First-principles data

crystal  space group  case  functional  computed band gap [eV]  measured
LaNiO2  P4/mmm  -1% biaxial strain in the (100) plane  PBEsol+DMFT  0.0  -
half-Heusler ScPtSb  -  (110)-plane biaxial strain: -2%  HSE06  0.8  -
Al2BP3  Imm2  (001) in-plane biaxial strain of +2.25%, no out-of-plane cell relaxation  DD-r²SCANH  1.7  -
cadmium gallium oxide CdGa2O4  P-42m  -  MS2  1.7  CdGa2O4 (Fd-3m): band gap 3.5 eV (powder, diffuse reflectance)
Cu2Al2SeS3  C2  under uniaxial strain of +2% in the [010] direction  BLYP  1.6  -
Nb-Mo-Zn compound Nb2MoZn  P4/mmm  -  M06-SX  0.0  -
Be3Zn2S3Se2  R3m  -  HSE06  2.9  -
In4GaP3As2  R3m  -  r²SCAN  0.3  -
gallium aluminum oxide GaAlO3  R3c  -  HSE06  5.9  GaAlO3 (alloy, R-3c): band gap 6.45 eV (film, XPS energy-loss onset)
In-La-Cd compound In4LaCd  P4/mmm  -  LDA (VWN)  0.0  -
Ca2N2S  C2/c  under uniaxial strain of +0.8% in the [010] direction  LDA  0.0  -
orthorhombic CdP2  -  -  M05-2X  4.0  CdP2 (P43212): band gap 2.02 eV (single crystal, 293 K)